With DFT-r2SCAN, we obtain for BiIn2IrO8 in Cmmm (-0.8% (001) biaxial strain) a mean atomic volume of 12.6 Å^3/atom.

With r²SCAN+D3(BJ), we obtain for Zr3Se5Te in R3 (-3% (0001) biaxial strain) a mean atomic volume of 25.4 Å^3/atom.

Calculations on Nb4Mo3Co2 in P-3m1 with DFT-r2SCAN yield a mean atomic volume of 15.8 Å^3/atom.

Calculations on In2NiCu2Ag3 in R3m (under 20 GPa pressure) with PET-OMAD-S (machine-learned potential) yield a mean atomic volume of 13.7 Å^3/atom.

With PET-OMat-S (machine-learned potential), we obtain for Al2Ru2TaGe in I4/mmm a mean atomic volume of 14.7 Å^3/atom.

Calculations on CdZn2Y2 in P4/mbm with HSEsol yield a mean atomic volume of 22.3 Å^3/atom.

Calculations on TaV2 in Cmmm (+1.6% uniaxial strain along [100]) with DFT-PBEsol yield a mean atomic volume of 14.7 Å^3/atom. Experimentally, unstrained TaV2 (Fd-3m) has a volume of 15.29 Å³/atom (diffraction).

With r²SCAN+rVV10, we obtain for SnCaO2 in Pmmn a mean atomic volume of 18.2 Å^3/atom.

With vdW-DF3-opt2, we obtain for Au4HfScSi2 in Amm2 a mean atomic volume of 17.4 Å^3/atom.

With DFT-PBEsol, we obtain for Hf2ZrTiO8 in P-42m (-0.5% biaxial strain in the (001) plane) a mean atomic volume of 10.5 Å^3/atom.

Calculations on Al3CuNiPdY3 in P-6 with DFT-PBEsol yield a mean atomic volume of 18.5 Å^3/atom.

Calculations on NbW5Ta6 in Immm (-1% (001) biaxial strain) with DFT-PBEsol yield a mean atomic volume of 16.5 Å^3/atom.

With DFT-r2SCAN, we obtain for NbTaZr in P3m1 (-2.4% (0001) biaxial strain) a mean atomic volume of 19.1 Å^3/atom.

With MACE-MPA-0+D3(BJ) (machine-learned potential), we obtain for In6TeSe2S3 in P3m1 a mean atomic volume of 29.4 Å^3/atom.

With PET-OMat-S (machine-learned potential), we obtain for Ag8Al3Ga3 in Pm (Pm order with 29% unlike pairs) a mean atomic volume of 17.4 Å^3/atom.

With DFT-r2SCAN, we obtain for Ti2VTe4 in P-1 (remark: doubtful: the cells may be in different spin or electronic states, so their differences needn't come from the stated change) a mean atomic volume of 25.1 Å^3/atom.